First-principles data

At the rMS-RPBEl level, Sn4C2TeSe (space group P-6m2) shows a computed Eg of 0.0 eV.
According to HSE06, GaAg (space group #221) has a computed Eg of 0.0 eV.
At the LDA level, WP₄ (space group #15) shows a computed Eg of 0.0 eV.
According to HSE12, SnSb (space group #160) has a computed Eg of 0.0 eV. In experiments on SnSb (alloy, R-3m), the band gap is 0 eV (metallic, no gap).